* LiVOsSi (F4̄3m): PET-MAD-S 1.6 (machine-learned potential) E_form -0.4 eV/atom
* wolframite-type nickel molybdate: HSE06 hybrid DFT (remark: not the ground state) shortest bond length from Ni to its first coordination sphere 2.042 Å, largest Ni–ligand distance in the first coordination shell 2.111 Å
* SrYF5 (P-1): PET-MAD-S 1.6 (machine-learned potential) (remark: without LO-TO splitting) highest-frequency Γ mode without LO–TO splitting 478 cm-1
* tin disulfide (SnS₂) (R3̄m), -1.6% biaxial strain in the (0001) plane: r2SCAN+D3(BJ) cell volume per atom 23 Å^3/atom
* ZnSiN2 (I-42d): mBEEF cell volume per atom 10 Å^3/atom
* Ni₄BC (P4/mmm): r2SCAN meta-GGA K0 265 GPa
* Mn₂CoAl (F4̄3m), +3% biaxial strain in the (110) plane, other dimensions held: r2SCAN meta-GGA (remark: doubtful: the run may have ended in a false, metastable or unconverged electronic or spin state) average distance from each atom to its closest neighbor 2.576 Å, shortest bond length from Mn to its first coordination sphere 2.569 Å, largest Mn–ligand distance in the first coordination shell 2.649 Å
* HfTiCu (I4mm), +3% uniaxial strain along [100]: r2SCAN meta-GGA cell volume per atom 17 Å^3/atom
* chalcopyrite AgAlSe2 (I-42d), at 2 GPa: DFT (PBEsol) cell volume per atom 23 Å^3/atom [observed: AgAlSe2 (I-42d) at ambient pressure: volume 23.83 Å³/atom (diffraction)]
* LuBrI₂ (P2₁/m), -0.75% biaxial strain in the (010) plane: rVV10 computed Eg^dir 2.384 eV
* rock salt magnesium selenide, +2.4% uniaxial strain along [001], other dimensions held: TASK computed band gap 4.0 eV [observed: unstrained MgSe (zinc blende, F-43m): band gap 4.05 eV (300 K)]
* SrIr₂As₂ (I4/mmm), on the lattice of SrNi2As2: DFT (PBEsol) product of resistivity and electron mean free path along the c direction 12.83 10⁻¹⁶ Ω m²
* MgZrAuAg (F4̄3m): TPSS mean density of states in a window of roughly ±0.2 eV centred on EF 0.458 states/eV per atom, ⟨vF⟩ 4.868 10⁵ m/s
* Be₂SnSiAs₄ (I4̄), +0.8% biaxial strain in the (110) plane: GW (G0W0@r2SCAN) computed Eg^dir 1.601 eV
* Nb₂AuC (R3̄m), +1% biaxial strain in the (10-10) plane: r2SCAN meta-GGA softest optical mode frequency at q = 0 (negative if unstable) 71.67 cm-1
* fluorite-type AuIn₂: HSE12 computed band gap 0.0 eV [observed: band gap 0 eV (a metal, no gap)]